First-principles data

- CeCu2Ge2 [I4/mmm], +0.75% biaxial strain in the (001) plane: GGA-PBE a-axis lattice constant 4.196 Å, c-axis lattice parameter 10.14 Å, density 7.677 g/cm3, mean distance to the closest neighbouring atom 2.611 Å, min. Ce–1NN distance 3.220 Å, first-shell Ce bond distance (max.) 3.290 Å [experiment: unstrained CeCu2Ge2 (I4/mmm): a = 4.17, c = 10.21 Å (X-ray powder diffraction at room temperature)]